With r2SCAN-L, we obtain for the Na2PdH6(1 1 1) surface in Fm-3m (4.2 Å thin film) an electron affinity χ of 2.0 eV.

With mBEEF, we obtain for the point defect V_Pd^{0} (site 3 of 4) in ZrMn2Pd9 in P4/mmm (24-atom simulation cell) a density of states within about 0.4 eV of the Fermi energy of 0.622 states/eV per atom, a spin polarisation near the Fermi level of -5.08 %, a total spin moment per cell of 18.09 μ_B and a max. atomic spin moment m_s of 4.207 μ_B.

Calculations on the Zr5RuFe4(1 0 1) surface in P4/mmm (6.2 Å thin film) with r2SCAN yield a work function φ of 3.7 eV.

Calculations on the point defect S_Si in Ca3SiO in Imma (1 of 6 replaced) with PET-MAD-S 1.6 (machine-learned potential) yield a substitution energy E_sub of -1.4 eV.

Calculations on a neutral Al vacancy in NaAlP2S6 in Fdd2 (40-atom cell) with PBEsol yield a calculated largest energy gap near the Fermi level of 1.285 eV and a calculated HOMO-LUMO energy gap ΔE_HL of 0.185 eV.

With PBEsol, we obtain for the InMnF3(1 0 0) surface in Ama2 (6.1 Å thin film) (remark: not the ground state) an electron affinity χ of 3.2 eV.

With HSE06, we obtain for the ZnSiO3(0 0 1) surface in Pnma (9.6 Å thin film) a calculated minimum direct band gap of 4.560 eV.

Calculations on the point defect V_In^{0} (next to 4 Sb) in In3Al2AsSb4 in C2 (pure-element reservoirs, 30-atom supercell) with LDA (remark: doubtful: it includes the strain energy of another functional's geometry) yield a formation energy of 2.9 eV.

Calculations on the point defect Bi_V in palmierite-type Sr3V2O8 (1 of 4 replaced) with r2SCAN yield a substitution energy E_sub of 8.6 eV.

Calculations on YCu3P2 in P-3m1 with PET-OMat-S (machine-learned potential) yield a heat of formation of -0.6 eV/atom.

Calculations on the SrZnRhSn2(1 0 0) surface in P4/nmm (6.9 Å thin film) with r2SCAN yield a mean nearest-neighbour (NN) spacing of 2.778 Å, a film thickness t from the outermost nuclear positions of 4.821 Å and a minimum nearest-neighbour distance of 2.586 Å.

With PBEsol, we obtain for MgLa2IrRh2Ga4 in I2_12_12_1 a density of states within about 0.4 eV of the Fermi energy of 0.690 states/eV per atom and an E_mix (ref. MgLa2Ir3Ga4 and MgLa2Rh3Ga4, both P-4m2) of 0.508 meV per atom.

With SevenNet-0 (machine-learned potential), we obtain for melilite-type Sr2MgSi2O7 a volume per atom of 14 Å³/atom. Experiment gives Sr2MgSi2O7 (P-421m) a volume of 13.81 Å³/atom (293 K, diffraction).

Calculations on Si substituting for Sn in cubic BaSnO3 in Pm-3m (1 in 8) with PBEsol yield a substitution energy E_sub of -1.7 eV.

Calculations on the (10-11) surface of SrMg2P2O8 in P-3 (3.9 Å film) with r2SCAN+rVV10 yield an electron affinity χ of 2.1 eV.

Calculations on Ti2Ge in P4/nmm with TM yield a density of states within about 0.4 eV of the Fermi energy of 0.893 states/eV per atom.

With MS0, we obtain for TeAsCl in P3m1 (remark: doubtful: it includes the strain energy of another functional's geometry) a heat of formation of -0.3 eV/atom.

With SCAN, we obtain for the point defect Sb_P^{0} in In2Ga2PSb3 in Amm2 (32-atom simulation cell) a calculated HOMO-LUMO energy gap ΔE_HL of 0.000 eV.

Calculations on a neutral Zr-on-Cu antisite in ZrCuAl2 in P4/mmm (32-atom cell, from the pure elements) with r2SCAN yield a formation energy of 0.7 eV.

Calculations on Au2SnSb2 in R-3m with PBEsol yield a bulk modulus K of 85 GPa.

Calculations on VCl2I in Amm2 with r2SCAN+D3(BJ) yield an a of 6.083 Å, a lattice parameter b of 11.95 Å and a unit-cell parameter c of 6.395 Å.

With r2SCAN, we obtain for the LaSeO3F(0 1 0) surface in P2_1/m (7.4 Å thin film) (remark: doubtful: the cells may differ in a second way, such as a distortion that only some of them made, so their differences needn't come from the stated change) a calculated band-gap energy of 4.8 eV.

Calculations on the point defect Fe_Mo (site 3 of 3) in TaMo3Se8 in Pm (1 of 6 replaced) with BEEF-vdW yield a density of states within about 0.4 eV of the Fermi energy of 0.179 states/eV per atom.

With PBEsol, we obtain for the Ir2Rh(1 0 1) surface in P4/mmm (10.5 Å thin film) an E_surf of 3.0 J/m^2.

Calculations on the point defect Ni_Cu^{0} (next to 12 Cu, 1 La and 1 Ni) in LaNiCu11 in P-1 (pure-element reservoirs, 26-atom supercell) with PBEsol yield a formation energy of 0.0 eV.

Calculations on BaMg2PtAu in I4mm with r2SCAN yield a volume per atom of 24 Å³/atom.

Calculations on the AgCl(1 1 0) surface in P4_2/mnm (17.5 Å thin film) with OFR2 (remark: doubtful: the cells may differ in a second way, such as a distortion that only some of them made, so their differences needn't come from the stated change) yield an ionization potential (IP) of 6.3 eV. In the lab, AgCl (Fm-3m) shows an ionisation energy of 7.55 eV (UPS).

With PET-OMAD-S (machine-learned potential), we obtain for the Y2Sc2AlN5(1 1 0) surface in C2/m (12.1 Å thin film) an E_surf of 2.2 J/m^2.

Calculations on the Co6Pd(1 0 0) surface in I4/mmm (5.1 Å thin film) with PBEsol (remark: doubtful: the cells may differ in a second way, such as a distortion that only some of them made, so their differences needn't come from the stated change) yield an E_surf of 2.6 J/m^2.

With PBEsol, we obtain for Zr4In2N in I4_1/amd an elastic stiffness c33 of 170.8 GPa, an elastic stiffness c44 of 42.35 GPa, a Poisson's ratio ν_H in the Hill approximation of 0.305, a longitudinal sound velocity v_l (polycrystalline) of 5.181 km s⁻¹, a speed of sound (shear waves, polycrystal) of 2.745 km s⁻¹ and a Debye characteristic temperature from elastic data of 342.5 K.

With SevenNet-l3i5 (machine-learned potential), we obtain for TaV5W6 in Immm a volume per atom of 15 Å³/atom.

With optB86b-vdW, we obtain for a (0001) slab of RuIr2Co2 (approximately 10 Å thick, indexed in the ordered unit cell, with Ag on the outermost Ir sites) a density of states within about 0.2 eV of the Fermi energy of 1.023 states/eV per atom, a spin polarisation near the Fermi level of -32.05 % and a max. atomic spin moment m_s of 1.141 μ_B.